Simulation summary

formula, space group, case, functional, remark, result, lab value
V₄AlZn₅, No. 1, -, PBEsol, -, average bond length from Zn to its 12 closest atoms 2.685 Å, -
L11 PtCu, R-3m, -, rev-vdW-DF2, -, lowest zone-centre optic mode frequency (negative when imaginary) 107.2 1/cm, -
ordered CdS₀.₅Se₀.₅, No. 122, -, r2SCAN, -, E_form -0.77 eV atom⁻¹, -
YHf₂N₃, No. 164, uniaxial strain ε = -2% along [0001], PBEsol, without LO-TO splitting, highest Γ-point phonon frequency 543 1/cm, -
Ca4SeTe3, Cmmm, -, HSE06, -, computed smallest valence-to-conduction band gap at the same k-point 2.326 eV, -
InGa3Al4As8, R3m, -, r2SCAN, -, lowest zone-centre optic mode frequency (negative when imaginary) 31.49 1/cm, -
MgZn₄Te₂Se₃, No. 1, -, HSE06, doubtful: it includes the strain energy of another functional's geometry, E_form -0.84 eV atom⁻¹, -
RuNiCu, No. 99, -, PBEsol+SOC, -, magnetization M 0.07 μB per atom, -
Ca3La3AlGa2Si3, C2, -, PET-OMat-S (machine-learned potential), -, mean atomic volume 26.4 Å³/atom, -
In₃BN₂P₂, No. 115, -, AM05, -, mean atomic volume 16.6 Å³/atom, -
LiTiIrSn, No. 216, -, PBEsol, -, "lowest zone-centre optic mode frequency (negative when imaginary) 171.9 1/cm; orientationally averaged electronic relative permittivity ε_r,∞ 19.61; mean long-wavelength refractive index 4.429; double refraction (n_e − n_o) 0.000", -
Rb₂NbCl₃F, No. 71, -, PBEsol, without LO-TO splitting, highest Γ-point phonon frequency 406 1/cm, -
Nb₃PtN, No. 47, -, PBEsol, -, lowest zone-centre optic mode frequency (negative when imaginary) 83.85 1/cm, -
ordered ZnS₀.₅Se₀.₅, No. 156, pressurized to 4 GPa, PBEsol, -, mean atomic volume 19.7 Å³/atom, -
Au, Fm-3m, -, vdW-DF3-opt2, -, mean atomic volume 17.5 Å³/atom, "volume = 16.88 Å³/atom (293 K, diffraction)"
La₃FeGe, No. 99, -, PBEsol, -, E_form -0.28 eV atom⁻¹, -
Sn₂O, No. 164, -, r2SCAN, -, lowest zone-centre optic mode frequency (negative when imaginary) -190.8 1/cm, -
BaPdSi₃, No. 107, -, PBEsol, -, mean atomic volume 19.3 Å³/atom, -
SnS₂, No. 166, uniaxial strain ε = +1.5% along [11̄00], r2SCAN+D3(BJ), -, computed smallest valence-to-conduction band gap at the same k-point 1.984 eV, "unstrained SnS2 (CdI2 type, P-3m1): smallest direct gap = 2.88 eV (single crystal, forbidden direct transitions, optical absorption)"
ordered Ga₀.₂Al₀.₈P, No. 119, -, HSE06, -, computed smallest valence-to-conduction band gap at the same k-point 2.415 eV, -
Ti₂TaMo₃, No. 65, uniaxial strain ε = -1% along [100], PET-OMAD-S (machine-learned potential), -, total energy per atom referenced to zero strain 0.354 meV/atom; stress along the uniaxial loading direction (positive for tension) -0.728 GPa, -
ordered Ba₀.₂₅Sr₀.₇₅O, No. 221, -, HSE06, -, computed smallest valence-to-conduction band gap at the same k-point 3.889 eV, -
NaGaS₂, No. 164, -, PBEsol, -, electron band mass 0.44 m₀, -
BaZnTe₂O₇, No. 40, -, r2SCAN, without LO-TO splitting, highest Γ-point phonon frequency 787 1/cm, -